Simulation summary

| crystal | space group | functional | bulk modulus [GPa] | expt. |
|---|---|---|---|---|
| Na4Fe3Ge3O12Cl | P-43n | r2SCAN+U+rVV10 | 51 | - |
| HfTa7O20 | P1 | r2SCAN | 126 | - |
| Pd3As2 | Ibam | r2SCAN | 136 | - |
| Zr5Co4 | I-43m | r2SCAN | 123 | - |
| Na4Al3HSi3O12 | P-43n | r2SCAN | 47 | - |
| Ca2ZrO2 | P4/nmm | r2SCAN | 107 | - |
| BiZr8Te15 | Pm | r2SCAN | 21 | - |
| CsRh10Al8Te2 | I4/mmm | r2SCAN | 89 | - |
| lanthanum vanadate | I41/a | r2SCAN+rVV10 | 140 | LaVO4 (P21/c): bulk modulus 106 GPa (equation of state) |
| Ba3VSe5 | P63/mcm | r2SCAN+rVV10 | 41 | - |
| ScZrCoNi2ZnSb3 | P3m1 | r2SCAN+rVV10 | 124 | - |
| Mn5Si3C | P63/mcm | r2SCAN | 159 | - |
| Li3Cd2Zn2NbS8 | P-4 | r2SCAN | 43 | - |
| IrCu3 | P4/nmm | r2SCAN | 198 | - |
| RhBi3 | Im-3 | r2SCAN+rVV10 | 83 | - |
| Ni2RuTaRe2O11F | Amm2 | r2SCAN | 213 | - |
| SnB3O6 | R3 | r2SCAN | 33 | - |
| ZnV7O17 | C2/m | r2SCAN+U | 54 | - |
| SrSc2Te4 | Pnma | r2SCAN+rVV10 | 49 | - |
| ordered W0.5Mo0.5O3 | P21/c | r2SCAN+U | 40 | - |
| Y4Ni17Ru3 | P-62m | r2SCAN | 158 | - |
| KNiGe | P4/nmm | r2SCAN+rVV10 | 26 | - |
| Mn3PtO4(OH)8 | P-1 | r2SCAN+rVV10 | 111 | - |
| Cs4KAu3Cl2 | P4mm | r2SCAN+rVV10 | 20 | - |
| tritin tetroxide | P42/mbc | r2SCAN | 65 | - |
| Ba2Cu2Ga | Immm | PBEsol | 31 | - |
| Mo2NiPt3 | Pmmn | r2SCAN | 283 | - |
| LiAgF6 | R-3 | r2SCAN+rVV10 | 34 | - |
| BaTh2W6Si6C3 | P4/mmm | r2SCAN | 183 | - |
| BaSrSc6Ta2Os6Sb2 | P4mm | r2SCAN | 78 | - |
| Tl2VO4(AsO4) | Amm2 | r2SCAN+rVV10 | 65 | - |
| Cu5GaGe5BO18 | P1 | r2SCAN+U | 70 | - |